Benchmark for LaBi2O4Cl (P21/c)

### Band gap
| source | value | notes |
|---|---|---|
| DD-r2SCANH with spin-orbit coupling | 3.94 eV | calculated |
| DFT (r2SCAN) | 2.86 eV | calculated |
| hybrid DFT (HSE06) | 3.46 eV | calculated |
| experiment | 2.79 eV | powder, optical absorption edge |